Computed values

ScTa2Ga4 (I4/mmm), -1.5% biaxial strain parallel to (001) / PBEsol / density of states N(E) averaged over approximately EF ± 0.2 eV: 0.379 states/eV per atom / strain energy Es: 7.265 meV atom⁻¹ / mean in-plane stress (negative in compression): -4.631 GPa
Nb6NiAg (Pm-3) / HISS+SOC / density of states N(E) averaged over approximately EF ± 0.2 eV: 0.982 states/eV per atom
platinum / LDA / density of states N(E) averaged over approximately EF ± 0.2 eV: 1.750 states/eV per atom / average vF: 4.418 10⁵ m/s / GH: 73.05 GPa / polycrystalline Young's modulus (Hill): 202.8 GPa / stiffness matrix element C11: 373.1 GPa / stiffness matrix element C12: 265.5 GPa; vs expt.: shear modulus 61 GPa (fcc), Young's modulus 170 GPa (fcc), C11 347 GPa (fcc), C12 250.7 GPa (single crystal, 300 K)
CoPt7 (I4/mmm) / LDA / density of states N(E) averaged over approximately EF ± 0.2 eV: 1.450 states/eV per atom / spin polarization ratio near the Fermi energy: -24.57 % / maximum spin magnetic moment on a single atom: 1.926 Bohr magnetons
Au2Ga2C3 (R3m) / PBEsol / density of states N(E) averaged over approximately EF ± 0.2 eV: 0.405 states/eV per atom
C38-type manganese aluminum germanide, uniaxially strained by +1% along [100], zero transverse strain / optB88-vdW / density of states N(E) averaged over approximately EF ± 0.2 eV: 0.556 states/eV per atom / spin polarization ratio near the Fermi energy: -54.05 % / maximum spin magnetic moment on a single atom: 1.738 Bohr magnetons; vs expt.: unstrained MnAlGe (P4/nmm): ordered moment 1.4 μB (powder, for Mn, neutron diffraction)
Ta4SnC2S (P-6m2) / r2SCAN / density of states N(E) averaged over approximately EF ± 0.2 eV: 0.367 states/eV per atom
Pd3FePt4 (P4/mmm), on the lattice of Mn3FePt4 / PBEsol / density of states N(E) averaged over approximately EF ± 0.2 eV: 1.365 states/eV per atom / spin polarization ratio near the Fermi energy: -4.39 % / GH: 72.30 GPa / polycrystalline Young's modulus (Hill): 198.8 GPa / stiffness matrix element C11: 308.4 GPa / stiffness matrix element C12: 214.1 GPa
Ru4CoAu4 (I4/mmm), -3.6% biaxial strain in the (100) plane / LDA (VWN) / density of states N(E) averaged over approximately EF ± 0.2 eV: 1.206 states/eV per atom / spin polarization ratio near the Fermi energy: -21.72 % / maximum spin magnetic moment on a single atom: 1.726 Bohr magnetons
Zr2Ni3Si4 (P-3m1) / OFR2 (remark: doubtful: the average over energy may be far from the value at the Fermi level itself, and can even change the other way) / density of states N(E) averaged over approximately EF ± 0.2 eV: 0.414 states/eV per atom
UPd5Al2 (I4/mmm) / r2SCAN / density of states N(E) averaged over approximately EF ± 0.2 eV: 0.708 states/eV per atom / spin polarization ratio near the Fermi energy: 69.25 % / maximum spin magnetic moment on a single atom: 2.412 Bohr magnetons
FeCo (Pnma), in the unit cell of TiCo / r2SCAN / density of states N(E) averaged over approximately EF ± 0.2 eV: 0.678 states/eV per atom / spin polarization ratio near the Fermi energy: -60.25 % / maximum spin magnetic moment on a single atom: 3.112 Bohr magnetons; vs expt.: unstrained Fe0.5Co0.5 (B2, Pm-3m): ordered moment 3 μB (for Fe, ordered alloy, approximate value, polarised neutron diffraction)
Al4N2AsSb (Pmm2), -1% biaxial strain parallel to (100) / LDA / density of states N(E) averaged over approximately EF ± 0.2 eV: 0.229 states/eV per atom
Ga3Al2PSb4 (R3m), under uniaxial strain of -1.2% in the [11-20] direction / PBEsol / density of states N(E) averaged over approximately EF ± 0.2 eV: 0.033 states/eV per atom / strain energy Es: 1.003 meV atom⁻¹ / uniaxial normal stress (compression negative): -0.960 GPa
GdRu2Si2 (I4/mmm) / PBEsol / density of states N(E) averaged over approximately EF ± 0.2 eV: 0.541 states/eV per atom / spin polarization ratio near the Fermi energy: -10.84 % / maximum spin magnetic moment on a single atom: 6.813 Bohr magnetons; vs expt.: ordered moment 6.98 μB (tetragonal ThCr2Si2-type, for Gd, 5 K, neutron powder diffraction)
HgBiAsSe (R3m), in the unit cell of HgInAsSe / HSE06 / density of states N(E) averaged over approximately EF ± 0.2 eV: 0.095 states/eV per atom
TiSnSSe3 (Cm), +2% biaxial strain parallel to (100) / HSE06+D3(BJ) / density of states N(E) averaged over approximately EF ± 0.2 eV: 0.086 states/eV per atom
Hf3WCo2Ge3 (Amm2) / PBEsol / density of states N(E) averaged over approximately EF ± 0.2 eV: 0.539 states/eV per atom / GH: 95.37 GPa / polycrystalline Young's modulus (Hill): 244.9 GPa / Hill-averaged Poisson ratio: 0.284 / polycrystalline longitudinal elastic wave velocity vl: 4.999 km/s / transverse elastic wave velocity in the polycrystal: 2.746 km/s
TaW7 (Immm) / GAM / density of states N(E) averaged over approximately EF ± 0.2 eV: 0.302 states/eV per atom
CrTa2NbN4 (R3m) / OFR2 / density of states N(E) averaged over approximately EF ± 0.2 eV: 0.407 states/eV per atom / spin polarization ratio near the Fermi energy: 2.53 % / maximum spin magnetic moment on a single atom: 2.592 Bohr magnetons
Ti3MoSi4 (Pm), -4.5% (001) biaxial strain, out-of-plane dimension fixed / LDA / density of states N(E) averaged over approximately EF ± 0.2 eV: 0.522 states/eV per atom
Mn2PdNi6 (C2/m) / r2SCAN / density of states N(E) averaged over approximately EF ± 0.2 eV: 0.788 states/eV per atom / spin polarization ratio near the Fermi energy: -65.50 % / maximum spin magnetic moment on a single atom: 3.756 Bohr magnetons
LiOsI6 (R-3m), under an applied pressure of 1 GPa / AM05 / density of states N(E) averaged over approximately EF ± 0.2 eV: 1.181 states/eV per atom / spin polarization ratio near the Fermi energy: -6.83 % / maximum spin magnetic moment on a single atom: 1.164 Bohr magnetons
BaCuGa3 (I4mm), +0.8% biaxial strain parallel to (001) / PBEsol / density of states N(E) averaged over approximately EF ± 0.2 eV: 0.426 states/eV per atom / strain energy Es: 0.646 meV atom⁻¹ / mean in-plane stress (negative in compression): 0.622 GPa
TaRhCoZn (F-43m), +2.4% biaxial strain parallel to (110) / PBEsol / density of states N(E) averaged over approximately EF ± 0.2 eV: 0.764 states/eV per atom / average vF: 2.620 10⁵ m/s / spin polarization ratio near the Fermi energy: 14.89 % / maximum spin magnetic moment on a single atom: 0.408 Bohr magnetons / MAE per atom (> 0 for easy axis): -0.023 meV atom⁻¹ / magnetocrystalline anisotropy constant K (K > 0 for an easy axis): -0.267 MJ/m³
Ta2CrRu (Fm-3m) / r2SCAN+SOC / density of states N(E) averaged over approximately EF ± 0.2 eV: 0.233 states/eV per atom
FeIn2S4 (I-4) / LDA / density of states N(E) averaged over approximately EF ± 0.2 eV: 0.555 states/eV per atom / spin polarization ratio near the Fermi energy: -99.99 % / maximum spin magnetic moment on a single atom: 3.122 Bohr magnetons
Ta3Ti2W3 (Immm), under uniaxial strain of -0.8% in the [001] direction / OFR2 / density of states N(E) averaged over approximately EF ± 0.2 eV: 1.071 states/eV per atom
TaIr2 (Fd-3m), in the unit cell of TaCo2 / WC / density of states N(E) averaged over approximately EF ± 0.2 eV: 0.849 states/eV per atom
VHfPtSe6 (P3m1) / rev-vdW-DF2 / density of states N(E) averaged over approximately EF ± 0.2 eV: 0.355 states/eV per atom / spin polarization ratio near the Fermi energy: 67.14 % / maximum spin magnetic moment on a single atom: 1.361 Bohr magnetons
OsRhPtNi (Pmmm) / WC / density of states N(E) averaged over approximately EF ± 0.2 eV: 1.427 states/eV per atom / average vF: 3.179 10⁵ m/s
Ag2AuSb4 (C2/m), +1% biaxial strain parallel to (001) / optB88-vdW / density of states N(E) averaged over approximately EF ± 0.2 eV: 0.500 states/eV per atom